Calculated properties

Within PET-OMat-S (machine-learned potential), BaMg2Sb2 in P-3m1 is found to have an average volume per atom of 33 Å3/atom. Experimentally, it has a volume of 31.92 Å³/atom (diffraction). Within DFT-LDA, PtCuSn2 in P-3m1 is found to have an average volume per atom of 19 Å3/atom.